Calculated properties

Measurements on B2Fe (P6/mmm) find a volume of 8.12 Å³/atom (diffraction). Calculations on B₂Fe (P6/mmm, no. 191) with DFT-PBEsol yield a volume of 7.1 Å³ per atom.
With DFT (LDA), we obtain for Ge₂O₃Zn (P2₁/m, no. 11) a volume of 13.2 Å³ per atom.
Measurements on O3W (P21/c) find a volume of 13.24 Å³/atom (diffraction). With DFT-r2SCAN, we obtain for beta-O₃W (Pbcn, no. 60) a volume of 13.5 Å³ per atom.
With MACE-MPA-0+D3(BJ) (machine-learned potential), we obtain for gamma-InSe a volume of 30.2 Å³ per atom.
With vdW-DF2, we obtain for Al₂C₂TaTi₃ (P3̄m1, no. 164) a volume of 14.7 Å³ per atom.
In the lab, LuSe (Fm-3m) shows a volume of 21.67 Å³/atom (diffraction). With DFT-PBEsol, we obtain for LuSe (P6₃/mmc, no. 194) a volume of 21.6 Å³ per atom.
Calculations on BePSbSn (Cc, no. 9) with DFT-r2SCAN yield a volume of 23.7 Å³ per atom.
With PET-OMat-S (machine-learned potential), we obtain for InGaAl3Sb5 (R3m) (-3% biaxial strain in the (0001) plane) a volume of 30.0 Å³ per atom.
Calculations on In₇Ni₄Rh₂Sn (Pm, no. 6) with DFT-r2SCAN yield a volume of 18.9 Å³ per atom.
With DFT-PBEsol, we obtain for Au₂InPd (P3m1, no. 156) ([112̄0] axis strained uniaxially by -1.5%) a volume of 17.5 Å³ per atom.
Calculations on Cu₇W (Fm3̄m, no. 225) with DFT-HSE06 yield a volume of 12.6 Å³ per atom.
With r²SCAN+SOC, we obtain for HfZr5GaSb2 (Amm2) a volume of 21.8 Å³ per atom.
With optB88-vdW, we obtain for AsFe₃ (Pm3̄m, no. 221) a volume of 12.5 Å³ per atom.
With PET-MAD-S 1.6 (machine-learned potential), we obtain for ilmenite CdO₃Sn (R3̄, no. 148) ([11̄00] axis strained uniaxially by -2.4%) a volume of 12.9 Å³ per atom.
With DFT-PBEsol, we obtain for AuNa₃Te₂ (I4₁32, no. 214) ([111] axis strained uniaxially by +3.6%) a volume of 30.3 Å³ per atom.
Calculations on Ba₃Sn₄Zn₂ (C2/m, no. 12) ((001) plane strained biaxially by -1%) with DFT-PBEsol yield a volume of 31.0 Å³ per atom.